1. WO2 (I41/amd): HSE12s theoretical VBM–CBM gap 0.00 eV
2. Zr$_6$MnSn$_2$ (#189): GGA-PBEsol theoretical VBM–CBM gap 0.00 eV
3. CoCuO$_4$ (#109), P = 4 GPa: HSE theoretical VBM–CBM gap 0.00 eV
4. Rb2AgYF6 (Fm-3m): DD-r2SCANH theoretical VBM–CBM gap 7.67 eV
5. CsMg2Sn2As3 (Pmmm): HSE theoretical VBM–CBM gap 0.00 eV
6. N$_3$Cl (chlorine azide) (#36), P = 1 GPa: DD-r2SCANH theoretical VBM–CBM gap 5.55 eV
7. SnReS$_4$ (#10), in the SnReSe$_4$ lattice: r²SCAN theoretical VBM–CBM gap 0.00 eV
8. GaS (gallium monosulfide) (#63): DSH theoretical VBM–CBM gap 2.62 eV; vs expt.: GaS (beta polytype, hexagonal, P63/mmc): band gap = 2.59 eV (77 K)
9. PbSeS (#10): r2SCANh theoretical VBM–CBM gap 0.96 eV
10. C$_6$H$_2$B$_2$Cl$_2$S$_4$ (#2), P = 2 GPa: DD-RSH-CAM theoretical VBM–CBM gap 5.15 eV
11. La$_2$Cu$_2$O$_5$ (#55), biaxial ε$_∥$ = -2.4%, (001) plane: HSE12s+SOC theoretical VBM–CBM gap 0.00 eV
12. Mn$_2$CoS$_2$O$_4$ (#8), ε = +1.6% along [010], all other strain components zero: LDA theoretical VBM–CBM gap 0.00 eV
13. MoWCoNi$_2$Si$_4$ (#5), P = 8 GPa: HSE theoretical VBM–CBM gap 0.00 eV
14. C16H11N3 (P-1), at 2 GPa: non-SCC DFTB+LJ (tight binding) theoretical VBM–CBM gap 2.37 eV
15. NiPd$_5$Si$_3$ (#119), uniaxially strained by -1.5% along [100]: r2SCAN+rVV10 theoretical VBM–CBM gap 0.00 eV
16. ScGe2SbTe5 (P3m1), -2% biaxial strain in the (0001) plane: HSE theoretical VBM–CBM gap 0.64 eV
17. HfWTi$_2$Si$_4$ (#25), P = 3 GPa: HSE theoretical VBM–CBM gap 0.00 eV
18. anti-CdCl2-type dicesium oxide (#166), biaxial ε$_∥$ = -1.5%, (0001) plane: r2SCAN+D3(BJ) theoretical VBM–CBM gap 1.56 eV; vs expt.: unstrained Cs2O (R-3m): optical gap = 1.65 eV (an indirect edge, at 4.2 K, by optical absorption)
19. HfAuSi$_2$ (#129): MS0 theoretical VBM–CBM gap 0.00 eV
20. Cd2Be4Se3Te3 (P3m1): r2SCAN0 theoretical VBM–CBM gap 2.22 eV
21. In$_4$N$_3$P (#8): HSE12s theoretical VBM–CBM gap 0.24 eV
22. Y3Sc3Al2N8 (R3m), +0.75% uniaxial strain along [1-100]: HSE theoretical VBM–CBM gap 1.06 eV
23. ScOF (scandium oxide fluoride) (#166): HSE theoretical VBM–CBM gap 6.27 eV
24. SnZnSeTe (#9): HSE theoretical VBM–CBM gap 0.61 eV